Crystal, Symmetry, Case, Method, Remark, Result, measured
T2-MgAl2C2, "P-3m1, no. 164", "neutral carbon on the aluminum site (C_{Al}), 30 atoms per supercell", GGA-PBEsol, -, mean outward shift of the defect site's first shell of neighbours -0.210 Å; largest shift of a host atom 0.412 Å, -
NbFeB, P31m, "neutral Fe vacancy, 27-atom cell, from the pure elements", GGA-PBE, doubtful: it includes the strain energy of another functional's geometry, defect formation energy 1.89 eV, -
alpha-germanium(II) selenide, -, "atomically thin sheet, number of layers: 1", HSE06@PBE, -, ionization energy 4.75 eV, "GeSe (orthorhombic (GeS-type, Pnma)): ionisation energy 5.47 eV (photoemission)"
stishovite (SiO2), P42/mnm, "(100) surface, 10.5 Å film", GGA-PBEsol, -, electron affinity 3.90 eV, "SiO2 (amorphous): electron affinity 0.9 eV (300 K, approximate)"
InGa2P3(010) surface, "Imm2, no. 44", 11.8 Å thick film, GGA-PBEsol, -, ionization energy 5.28 eV, -
AlBN2, "R3m, no. 160", "neutral boron vacancy (V_{B}), 28 atoms per supercell", GGA-PBE, -, net spin moment of the cell 3 μB; largest spin moment on one atom 0.349 μB, -
Ba3TaNbO8, "R3m, no. 160", -, GGA-PBEsol, -, density 6.022 g/cm³; mean distance to the nearest neighbour 2.031 Å; lattice constant a 6.034 Å; lattice constant c 21.35 Å; mean distance from Nb to its 4 nearest neighbours 1.848 Å; mean distance from Ta to its 4 nearest neighbours 1.856 Å, -
ZrN (zirconium(III) nitride), "P63/mmc, no. 194", "(10-10)-oriented surface, 10.9 Å thick film", LDA, -, work function 3.60 eV, ZrN (Fm-3m): work function 3.9 eV
BiSbSTe2, "R3m, no. 160", "atomically thin sheet, 3 ML", optB86b-vdW, doubtful, ionization energy 4.23 eV, -
HfMoCN, "P3, no. 143", -, RPBE, -, density of states within about 0.4 eV of the Fermi level 0.309 states/eV per atom, -
Ge2N2O(110) surface, "Cmc21, no. 36", 14.8 Å thick film, LDA, -, calculated smallest direct gap 2.260 eV, -
MgAl(10-10) surface, "R-3m, no. 166", 8.8 Å thick film, PBE+rVV10L, doubtful: it includes the strain energy of another functional's geometry, surface energy 0.86 J/m2, -
Mg2ZnPd, Fm-3m, -, rev-vdW-DF2, doubtful: it includes the strain energy of another functional's geometry, energy of formation -0.40 eV/atom, -
BiSb3Se3Te3, Cm, "neutral Te interstitial, 30-atom cell", HSE, -, calculated widest gap near the Fermi level 0.331 eV; calculated gap between filled and empty levels 0.331 eV, -
MgCd2Hg3Te6, P3m1, "neutral Te vacancy (next to 3 Hg and 1 Mg), 36-atom cell, from the pure elements", r²SCAN, -, defect formation energy 1.41 eV, -
PtPdSi2(010) surface, "Pmc21, no. 26", 12.0 Å thick film, RPBE, -, work function 4.44 eV, -